Simulation summary

| Formula | Symmetry | Case | measured | Theory | Remark | Result |
|---|---|---|---|---|---|---|
| ordered Ga0.5Al1.5O3 | R3, rhombohedral | -2.4% biaxial strain in the (0001) plane | - | PBE+D3 | doubtful | hole conductivity effective mass (directional harmonic mean) 1.894 m_e |
| AlB2N3 | P6_3mc, hexagonal | -0.5% biaxial strain in the (0001) plane | - | PBE | - | calculated VBM–CBM gap 3.71 eV |
| dipotassium disulfide | P-62m, hexagonal | - | formation enthalpy -432.2 kJ/mol for K2S2 (298 K) | PET-OMat-S (machine-learned potential) | - | formation energy from the elements -0.95 eV per atom |
| mercury telluride | F-43m, cubic | at 4 GPa | HgTe (F-43m) at ambient pressure: volume 34.01 Å³/atom (diffraction) | PBE | - | atomic volume 33.5 Å3/atom |
| Bi3Zr5P | P6_3/mcm, hexagonal | - | - | MACE-MPA-0 (machine-learned potential) | - | lowest zone-center optical phonon frequency (negative if imaginary) 65.26 cm⁻¹ |
| In7Sb | P-6m2, hexagonal | - | - | PET-MAD-S 1.6 (machine-learned potential) | - | atomic volume 26.6 Å3/atom |
| FeCa3N3 | P6_3/m, hexagonal | +1% biaxial strain in the (0001) plane | - | PBEsol | - | density of states within about 0.4 eV of the Fermi energy 0.314 states/eV per atom; maximum atom-resolved spin moment 1.707 μ_B; strain-induced change in total energy 1.470 meV atom⁻¹; ⟨σ∥⟩ (tension positive) 1.607 GPa |
| InAg2Au2 | P3m1, trigonal | on the lattice of Au2Cu2In | - | PBEsol | - | average nearest-neighbor distance 2.751 Å; mean bond length between the Ag site and its 12 nearest neighbours 2.821 Å |
| IrRu2TiO8 | P2/m, monoclinic | -0.8% uniaxial strain along [100] | - | PBE | - | maximum first-shell Ru–neighbour separation r_max 1.999 Å; average lateral strain 0.318 % |
| CSi3 | R3m | - | - | LDA | - | lowest zone-center optical phonon frequency (negative if imaginary) 147.3 cm⁻¹ |
| 2H-silicon carbide | - | -1.5% uniaxial strain along [0001] | - | PET-OMAD-S (machine-learned potential) | - | lowest zone-center optical phonon frequency (negative if imaginary) 252.1 cm⁻¹ |
| NbOs2Al | Fm-3m | - | - | LDA | - | formation energy from the elements -0.42 eV per atom |
| zinc pyroarsenate | C2/m, monoclinic | - | - | r2SCAN | - | electron band mass 0.30 m_e |
| zinc silicon nitride | R3m, rhombohedral | - | - | HSE06@PBE | - | calculated smallest direct gap 2.056 eV |
| boron phosphide | - | two-dimensional structure | - | PBEsol | - | lowest zone-center optical phonon frequency (negative if imaginary) 299.8 cm⁻¹ |
| Zn3MgSe2Te2 | P3m1, trigonal | +1.6% biaxial strain in the (0001) plane | - | PET-OMat-S (machine-learned potential) | - | strain-induced change in total energy 3.810 meV atom⁻¹; ⟨σ∥⟩ (tension positive) 1.347 GPa |
| rock-salt indium arsenide | Fm-3m, cubic | - | - | PBE+D3(BJ) | - | density of states within about 0.2 eV of the Fermi energy 0.572 states/eV per atom; average vF 8.267 10⁵ m/s |
| ordered Mg0.5Hg0.5F2 | Cmmm, orthorhombic | +1.6% biaxial strain in the (100) plane | - | LDA | - | calculated VBM–CBM gap 2.02 eV |
| Zr2HfN3 | I4/mmm, tetragonal | -1% biaxial strain in the (100) plane | - | PBEsol | - | density of states within about 0.2 eV of the Fermi energy 0.302 states/eV per atom; strain-induced change in total energy 4.064 meV atom⁻¹; ⟨σ∥⟩ (tension positive) -5.561 GPa |
| Li4PH | I4_1/a, tetragonal | - | - | PBE | - | atomic volume 14.2 Å3/atom |
| NbZrN2 | I4_1/amd, tetragonal | +3% biaxial strain in the (001) plane | - | optB88-vdW | - | density of states at the Fermi level 0.463 states/eV per atom |
| CrNa5F8 | R-3m, rhombohedral | - | - | PBE+U | - | atomic volume 14.8 Å3/atom |
| Cd2SSe | P4/mmm | +1.6% uniaxial strain along [001] | - | PBEsol | - | strain-induced change in total energy 1.576 meV atom⁻¹; applied uniaxial stress (σ > 0 for tension) 1.648 GPa |
| alpha-quartz silica | P3_221, trigonal | +0.5% biaxial strain in the (0001) plane | unstrained SiO2 (P3121): volume 12.58 Å³/atom (diffraction) | PBEsol | - | atomic volume 12.9 Å3/atom |